Compound; Symmetry; System; experiment; Theory; Remark; Result
HfSiC2(10-10) surface; P6_3mc; 8.8 Å thin film; -; HSE06@PBE; -; calculated band gap 1.23 eV
La2IrAgSb2; R3m; -; -; MACE-MPA-0 (machine-learned potential); -; lowest optical phonon at the zone centre (negative if imaginary) 43.87 cm⁻¹
ZrTiTe2Se2; -; ultrathin sheet; -; PET-OMAD-S (machine-learned potential); -; energy of mixing from ZrTiSe4 and ZrTiTe4 as such sheets 3.723 meV/atom
B1 zirconium mononitride(001) surface; -; 18.2 Å thin film; -; r2SCAN+SOC; -; density of states within about 0.2 eV of the Fermi level 0.311 states/eV per atom
In3AlAs3Bi; Amm2; Se incorporated on the Bi sublattice (SeBi), 1-in-4 replacement; -; r²SCAN; -; substitution energy -1.39 eV
Cr2GaC MAX phase; P63/mmc; N substituting for C, 25% N; -; r²SCAN; -; density of states within about 0.4 eV of the Fermi level 0.897 states/eV per atom
BP; P63/mmc; sheet, 3 layers; -; rev-vdW-DF2; -; cleavage energy 0.38 J/m2
Ce2NAs; -; (11-20) film, about 8 Å thick (on the ordered crystal's own axes); -; PBEsol; -; work function 2.79 eV
LiAgTa2O6; R3; neutral O vacancy (4-fold site), 40-atom cell; -; PBEsol; -; "mean outward shift of the defect site's first shell of neighbours -0.158 Å; largest shift of a host atom 0.810 Å"
CoNi2; P-3m1; -; -; PBEsol; -; "lattice constant a 2.452 Å; lattice constant c 6.021 Å; density 9.339 g/cm³; mean distance to the nearest neighbour 2.447 Å; shortest distance between two atoms 2.447 Å"
SnPbSi4C2Ge4; Cm; -; -; SCAN; doubtful: it includes the strain energy of another functional's geometry; formation energy 0.44 eV/atom
Ga3PAs2; P3m1; -; -; PBE; -; "lattice constant a 4.007 Å; lattice constant c 9.800 Å"
Sn3GeSe8; P-3m1; vanadium incorporated on the Sn sublattice (site 1 of 2), 1-in-9 replacement; -; PBE+D3(BJ); -; "lattice constant a 3.783 Å; lattice constant c 23.14 Å; mean distance from the doped site to its 6 nearest neighbours 2.514 Å; change in volume per atom -2.636 %"
HfZrN; Cmmm; O incorporated on the N sublattice (ON) (next to 4 Hf and 2 Zr), 1-in-8 replacement; -; r²SCAN; -; "lattice constant a 7.522 Å; lattice constant b 7.673 Å; lattice constant c 3.275 Å; mean distance from the doped site to its 6 nearest neighbours 2.274 Å; change in volume per atom -0.032 %"
B3 titanium monocarbide; -; neutral H interstitial (H(i)), 32 atoms/cell; -; LDA; -; largest shift of a host atom 0.130 Å
Zn3Si2GeN6; P31m; (10-10) surface, 4.7 Å film; -; LDA; -; ionization energy 6.04 eV
Sr3Hg2; P4/mbm; (100) surface, 13.7 Å film; -; PBE; doubtful; density of states within about 0.2 eV of the Fermi level 0.840 states/eV per atom
Li2TaNbO6; R3; -; -; PBE; -; formation energy -2.65 eV/atom
wurtzite aluminum antimonide(11-20) surface; -; 8.7 Å thin film; AlSb (phase not stated): ionisation energy 5.22 eV (photothreshold); HSE06@PBE; -; ionization energy 5.37 eV
MgVF5; C2/c; -; -; PBEsol; doubtful: the gap is so narrow that the bands may be crossed or inverted; calculated band gap 0.02 eV
GaInO3; R-3; -; -; SevenNet-0+D3(BJ) (machine-learned potential); -; formation energy -1.79 eV/atom
PtSn4; Ccce; -; -; PBE; doubtful: it includes the strain energy of another functional's geometry; formation energy -0.27 eV/atom
bcc niobium metal; -; -; plasma energy 7.21 eV (from infrared Drude fit, optical), product of resistivity and mean free path 3.72 10⁻¹⁶ Ω m² (the material constant of Mayadas et al.); PBE; -; "density of states within about 0.4 eV of the Fermi level 1.403 states/eV per atom; Drude plasma energy (mean over directions) 9.090 eV; resistivity times mean free path, ρλ (mean over directions) 3.946 10⁻¹⁶ Ω m²"
InGaAl2P4; P3m1; -; -; PBEsol; -; "calculated widest gap near the Fermi level 1.113 eV; calculated gap between filled and empty levels 1.113 eV"